Computed values

Ta3SnC (Cmcm), (130) surface
functional: r²SCAN
surface energy σ: 1.53 J m-2

MnGe2Se4 (Cc)
functional: r²SCAN
average volume per atom: 27.0 Å³ per atom

Fe3Ga2Ge4 (Cmcm, No. 63)
functional: r²SCAN
bulk elastic modulus: 109 GPa

Th5Sn3 (P63/mcm, No. 193)
functional: r2SCAN+rVV10
formation enthalpy: -0.57 eV per atom
lab value: formation enthalpy -510.4 kJ/mol (298 K, direct synthesis calorimetry)

(2 1 1)-oriented ZrOs surface (Pm-3m, No. 221)
functional: LDA
surface energy σ: 2.88 J m-2

Cu8Si (Cmcm, No. 63)
functional: r²SCAN
theoretical band gap: 0.00 eV

GdIrSb (Pnma, No. 62)
functional: r2SCAN+rVV10
calculated density: 12.25 g/cc
decomposition energy ΔEd (compound minus competing phases): -22 meV per atom
cohesive energy Ec: 5.87 eV per atom
Fermi-level density of states: 0.43 per eV per atom

LaPdCuGa2 (P4/nmm, No. 129)
functional: PBEsol
total magnetic moment per atom: 0.00 μ_B/atom

(1 1 0)-oriented SrCdGeS4 surface (Ama2, No. 40)
functional: r2SCAN+rVV10
EA (semi-local DFT): 3.83 eV
semilocal ionisation potential IP = E_vac − EV: 6.47 eV

TiV2N (P4/nmm), (110) surface
functional: r²SCAN
remark: on (110), next to V
NH3 dissociation barrier relative to the adsorbed molecule at the r2SCAN level: 0.60 eV
TS energy for NH3 bond scission calculated with the r2SCAN meta-GGA: -0.428 eV
r2SCAN energy of NH3 fragments coadsorbed on neighboring sites: -2.34 eV

YAlN2 (Pna21, No. 33)
functional: HSE06
average volume per atom: 13.6 Å³ per atom

Zr2As3Se (P4mm)
functional: PBEsol
bulk elastic modulus: 120 GPa